Task: estimate the r2SCAN result for Dy2Be2GeO7 [P-421m] (remark: without LO-TO splitting).
Answer: highest-frequency Γ mode without LO–TO splitting 986 cm⁻¹

Q: What does r2SCAN give for NiCu [P6_3/mmc, #194] (remark: without LO-TO splitting)?
A: The highest-frequency Γ mode without LO–TO splitting is 289 cm⁻¹.

Q: What does r2SCAN+U give for Ba4Mn3ZrO12 [R-3m] (remark: without LO-TO splitting)?
A: The highest-frequency Γ mode without LO–TO splitting is 791 cm⁻¹.

Q: What does r2SCAN+rVV10 give for δ-GaSe (remark: without LO-TO splitting)?
A: The highest-frequency Γ mode without LO–TO splitting is 310 cm⁻¹.
Experimentally, GaSe (ε, P-6m2) has a highest zone-centre phonon of 307.8 cm⁻¹ (298 K, A1' mode, Raman).

Task: estimate the r2SCAN result for Ca3C3Se [P-6m2, #187] (remark: without LO-TO splitting).
Answer: highest-frequency Γ mode without LO–TO splitting 1733 cm⁻¹

Q: What does r2SCAN give for MgZnSeS [R3m, #160] (remark: without LO-TO splitting)?
A: The highest-frequency Γ mode without LO–TO splitting is 346 cm⁻¹.

Task: estimate the r2SCAN result for ordered In0.25Ga0.75N [Cm, #8] (remark: without LO-TO splitting).
Answer: highest-frequency Γ mode without LO–TO splitting 683 cm⁻¹

Q: What does r2SCAN give for γ-CuMoO4 (remark: without LO-TO splitting)?
A: The highest-frequency Γ mode without LO–TO splitting is 972 cm⁻¹.

Q: What does r2SCAN+U give for RbV(HPO3)2 [Cmc2_1, #36] (remark: without LO-TO splitting)?
A: The highest-frequency Γ mode without LO–TO splitting is 2556 cm⁻¹.

Task: estimate the r2SCAN+rVV10 result for K2AgAs [Cmcm, #63] (remark: without LO-TO splitting).
Answer: highest-frequency Γ mode without LO–TO splitting 228 cm⁻¹

Q: What does r2SCAN+rVV10 give for K2PtI6 [P4/mnc, #128] (remark: has imaginary modes; without LO-TO splitting)?
A: The highest-frequency Γ mode without LO–TO splitting is 180 cm⁻¹.
In experiments on K2PtI6 (P21/c), the highest zone-centre phonon is 184 cm⁻¹ (295 K, infrared absorption).

Task: estimate the r2SCAN+rVV10 result for AgCd2AlTe4 [I-42m, #121] (remark: without LO-TO splitting).
Answer: highest-frequency Γ mode without LO–TO splitting 304 cm⁻¹